Cs2Bi8Se13 (P21/m): calculated and measured properties

Volume
- calculated, r2SCAN+rVV10: 31.15 Å³/atom
- experiment: 30.72 Å³/atom (diffraction)